DFT results

Task: estimate the PET-OMat-S (machine-learned potential) result for orthorhombic CuAgS (Cmcm) ((001) plane strained biaxially by -1.5%).
Answer: average volume per atom 18.6 A^3/atom
As measured, unstrained CuAgS (Cmcm) has a volume of 18.00 Å³/atom (diffraction).